Simulation summary

With r2SCAN, we obtain for zinc-blende aluminum phosphide (F-43m, no. 216) (ISPIN = 1) an average volume per atom of 20.6 Å³ per atom.

Calculations on Co7Pt (Fm-3m, no. 225) with r2SCAN yield an average volume per atom of 11.6 Å³ per atom.

Calculations on LiN (Pmmm, no. 47) with r2SCAN yield an average volume per atom of 9.0 Å³ per atom.

Calculations on Sr2Rh (I4/mcm) with r2SCAN yield an average volume per atom of 30.9 Å³ per atom.

With PBE, we obtain for Cu2Cd3P10 (R3m, no. 160) an average volume per atom of 19.8 Å³ per atom.

With r2SCAN, we obtain for Gd2UO4N (R3m) an average volume per atom of 13.8 Å³ per atom.

Calculations on PrGa2 (P6/mmm, no. 191) with r2SCAN yield an average volume per atom of 22.9 Å³ per atom. Experimentally, it has a volume of 22.66 Å³/atom (diffraction).

Calculations on Ti3PtN (Pm-3m, no. 221) with r2SCAN yield an average volume per atom of 13.6 Å³ per atom.

With r²SCAN+U, we obtain for FeP2O4F4 (C2) an average volume per atom of 15.3 Å³ per atom.

With r²SCANh, we obtain for Sr2TaO3N (I4mm, no. 107) an average volume per atom of 14.7 Å³ per atom.

With r²SCAN+D4, we obtain for ordered Ge0.5Si0.5H3Br (Cm, no. 8) an average volume per atom of 17.6 Å³ per atom.

Calculations on silicon disulfide (I-42d, no. 122) with rev-vdW-DF2 yield an average volume per atom of 20.2 Å³ per atom. Experimentally, SiS2 (Ibam) has a volume of 24.65 Å³/atom (diffraction).